orthorhombic NaIn(TeO$_{3}$)$_{2}$ (Pbca, #61), geometry optimized with r2SCAN by G0W0 from r2SCAN → computed energy gap 5.1 eV
AlCl₃ (aluminium trichloride) (C2/m) by HSE06 → computed energy gap 6.9 eV
orthorhombic Ba$_{2}$SiO$_{4}$ (Pnma, #62) by r²SCAN → computed energy gap 5.4 eV
rock-salt SrTe by HSE06 → computed energy gap 2.5 eV [measured: smallest direct gap 3.6 eV (optical spectroscopy)]
CuHg(SeO3)2 (P21/c), on the r2SCAN structure by PBE0 → computed energy gap 4.6 eV
cotunnite-type BaH$_{2}$ by vdW-DF-cx → computed energy gap 2.7 eV
cerussite (PbCO$_{3}$) by vdW-DF-cx → computed energy gap 3.3 eV [measured: band gap 4.4 eV]
wurtz-stannite Li$_{2}$CdGeS$_{4}$ by r2SCAN0 → computed energy gap 4.5 eV [measured: band gap 3.15 eV]
monoclinic sodium titanium oxide (Na$_{2}$Ti$_{6}$O$_{13}$) (C2/m, #12), geometry optimized with r2SCAN by r2SCANh → computed energy gap 4.3 eV [measured: band gap 3.5 eV (powder)]
jeppeite (K$_{2}$Ti$_{6}$O$_{13}$), geometry optimized with r2SCAN by r2SCAN0 → computed energy gap 5.5 eV [measured: band gap 3.5 eV (powder)]
monoclinic Tl$_{2}$BiP$_{2}$S$_{7}$ (C2/c, #15) by HSEsol → computed energy gap 2.8 eV
SmK₃As₂S₈ (C2/c, monoclinic) by HSE06+D3 (remark: 4f levels left out) → computed energy gap 2.8 eV [measured: band gap 2.2 eV (UV/vis/NIR spectroscopy)]
rhombohedral lithium beryllium fluoride (Li$_{2}$BeF$_{4}$) (R$\bar{3}$, #148) by r2SCAN0 → computed energy gap 11.3 eV
cubic aluminum vanadium sulfide (AlV$_{4}$S$_{8}$) (F$\bar{4}$3m, #216) by r2SCAN+D4 → computed energy gap 0.0 eV
orthorhombic Ag$_{2}$GeS$_{3}$ (Cmc2$_{1}$, #36), geometry optimized with r2SCAN by DD-r2SCANH with spin-orbit coupling → computed energy gap 1.8 eV [measured: band gap 1.98 eV (optical absorption edge)]
tetragonal thallium cadmium tin selenide (Tl$_{2}$CdSnSe$_{4}$) (I$\bar{4}$2m, #121), at the r2SCAN+rVV10 geometry by PBEsol with ACBN0's U's → computed energy gap 1.1 eV [measured: band gap 1.39 eV (optical)]